At the r2SCAN meta-GGA level, ZrTaNb14 in Cmmm shows a volume of 18.3 Å³ per atom.
At the r2SCAN meta-GGA level, RaZrN2 in P4/nmm shows a volume of 19.1 Å³ per atom.
At the r2SCAN+rVV10 level, Rb2K2SI2 in I4/mmm, tetragonal shows a volume of 45.6 Å³ per atom.
According to r2SCAN+U, Mn13FeSi2O22 in P-3m1, trigonal has a volume of 11.2 Å³ per atom.
At the r2SCAN+U level, V2O3F in Amm2, orthorhombic shows a volume of 10.6 Å³ per atom.
At the r2SCAN+U level, K2BiCu3F12 in C2/m, monoclinic shows a volume of 14.3 Å³ per atom.
At the r2SCAN meta-GGA level, Sr3Rh4Sn13 in Pm-3n, cubic shows a volume of 24.0 Å³ per atom. As measured, it has a volume of 23.54 Å³/atom (diffraction).
At the r2SCAN+rVV10 level, Cs4YI7 in C2/m, monoclinic shows a volume of 51.4 Å³ per atom.
According to r2SCAN+rVV10, rock-salt SrS in Fm-3m, cubic has a volume of 27.2 Å³ per atom. In the lab, SrS (Fm-3m) shows a volume of 27.14 Å³/atom (diffraction).
According to r2SCAN meta-GGA, Na2OsF6 in P-31m has a volume of 13.1 Å³ per atom.
At the r2SCAN meta-GGA level, HfTi2Si in Cmcm, orthorhombic shows a volume of 17.4 Å³ per atom.
At the r2SCAN meta-GGA level, CaAgAuAl2 in Imm2, orthorhombic shows a volume of 20.5 Å³ per atom.
At the r2SCAN meta-GGA level, SrMn2AsN2 in P-1, triclinic shows a volume of 18.9 Å³ per atom.
According to r2SCAN+rVV10, C6H6N4S2 in P21/c has a volume of 10.4 Å³ per atom. In experiments on it, the volume is 10.74 Å³/atom (150 K, diffraction).
At the r2SCAN meta-GGA level, Ba2Pd4In3Bi in P-4m2 shows a volume of 25.2 Å³ per atom.
According to r2SCAN meta-GGA, Cu5Ge2 in Cmcm, orthorhombic has a volume of 13.2 Å³ per atom.
At the r2SCAN meta-GGA level, BaLaRuIn2 in P4/mmm, tetragonal shows a volume of 30.2 Å³ per atom.
At the r2SCAN meta-GGA level, LaYAg2Pb2 in P3m1 shows a volume of 26.2 Å³ per atom.
According to r2SCAN meta-GGA, Ag2Ta2(P2O7)3 in P63/m has a volume of 14.7 Å³ per atom.
At the r2SCAN meta-GGA level, La2YScS6 in P2_1/c, monoclinic shows a volume of 24.1 Å³ per atom.
At the r2SCAN meta-GGA level, Ti6WCo5 in Cmmm, orthorhombic shows a volume of 13.8 Å³ per atom.
According to r2SCAN+rVV10, Rb2Mn3Se4 in Ibam has a volume of 27.1 Å³ per atom.
At the r2SCAN meta-GGA level, La6PdIn3 in P2_1/m, monoclinic shows a volume of 30.6 Å³ per atom.
According to r2SCAN meta-GGA, YPd4AuAl2 in I4/mmm has a volume of 16.1 Å³ per atom.